First-principles data

Calculations on Be2TeSe [I-42d] with HSE06+D3 yield an average volume per atom of 18.7 Å^3/atom.
Calculations on Sn2Ge2O7 [C2] with r2SCAN yield an average volume per atom of 13.1 Å^3/atom.
With r2SCAN, we obtain for Ni3Si4 [C2/m] an average volume per atom of 12.5 Å^3/atom.
Calculations on Mg8HgCd15Se16S8 [P1] with HSEsol yield an average volume per atom of 26.0 Å^3/atom.
Calculations on Ga4Co3Li [Pmmm] with r2SCAN yield an average volume per atom of 12.1 Å^3/atom.
With r2SCAN, we obtain for Bi2Mg2Sr [P-3m1] an average volume per atom of 32.1 Å^3/atom.
Calculations on Sc16InGe7Se32 [P-43m] with HSEsol yield an average volume per atom of 25.0 Å^3/atom.
Calculations on Sn5SrBa4O15 [P4/mmm] with r2SCAN yield an average volume per atom of 14.0 Å^3/atom.
Calculations on CaLa4N4 [I4/m] with r2SCAN yield an average volume per atom of 20.3 Å^3/atom.
Calculations on MgY2S3 [P-3m1] with r2SCAN yield an average volume per atom of 20.1 Å^3/atom.
Calculations on scheelite ThGeO4 with r2SCAN yield an average volume per atom of 12.8 Å^3/atom. Experimentally, ThGeO4 (I41/amd) has a volume of 14.24 Å³/atom (diffraction).
With r2SCAN, we obtain for PtNiGe2 [P21/m] an average volume per atom of 14.9 Å^3/atom.
Calculations on In2GeSe4 [I222] with r2SCAN+rVV10 yield an average volume per atom of 29.0 Å^3/atom.
Calculations on Y15C19 [P4/mnc] with r2SCAN yield an average volume per atom of 15.2 Å^3/atom.
Calculations on Ga4Pd3Y2 [Pbcn] with r2SCAN yield an average volume per atom of 17.9 Å^3/atom.
With r2SCAN+rVV10, we obtain for BiNdCa [I4/mmm] an average volume per atom of 32.2 Å^3/atom.
Calculations on Ga2GeS [Pna21] with r2SCAN yield an average volume per atom of 22.1 Å^3/atom.
Calculations on FeTe2 [Pa-3] with r2SCAN yield an average volume per atom of 24.7 Å^3/atom. Measurements on FeTe2 (Pnnm) find a volume of 21.44 Å³/atom (diffraction).
With r2SCAN+rVV10, we obtain for Ga2Cs2As2O [C2/m] an average volume per atom of 26.0 Å^3/atom.
Calculations on AlFe8Ta2Ti [P3m1] with r2SCAN yield an average volume per atom of 13.1 Å^3/atom.
With r2SCAN, we obtain for Al4Ta2Sc [I4/mmm] an average volume per atom of 17.6 Å^3/atom.
Calculations on Hf27N26 [Fm-3m] (without spin polarization) with r2SCAN yield an average volume per atom of 11.8 Å^3/atom.
With r2SCAN+rVV10, we obtain for Nb2CAs MAX phase [P63/mmc] an average volume per atom of 14.3 Å^3/atom.
With r2SCAN, we obtain for VSn3Ti16O40 [P1] an average volume per atom of 10.7 Å^3/atom.